TeO2 (P43212): calculated and measured properties

### Static dielectric constant
| source | value | notes |
|---|---|---|
| GGA-PBE | 24.25 | calculated |
| experiment | 23.4 | single crystal, 298 K |
| experiment | 23.44 | single crystal |

### Lattice constant c
| source | value | notes |
|---|---|---|
| GGA-PBE | 7.628 Å | calculated |
| GGA-PBEsol | 7.446 Å | calculated |
| experiment | 7.613 Å | paratellurite, tetragonal |
| experiment | 7.626 Å | paratellurite, single crystal |
| experiment | 7.615 Å | tetragonal, powder, XRD Rietveld refinement |
| experiment | 7.612 Å | diffraction |

### Electronic dielectric constant
| source | value | notes |
|---|---|---|
| GGA-PBE | 5.603 | calculated |
| experiment | 5.38 | alpha, tetragonal paratellurite, single crystal, along c, 300 K, FT-IR reflectance |

### Cohesive energy
| source | value | notes |
|---|---|---|
| r²SCAN+rVV10 | 3.84 eV/atom | calculated |
| experiment | 3.57 eV per atom | heats of formation |
| experiment | 241.8 kcal/mol, or 3.495 eV per atom | - |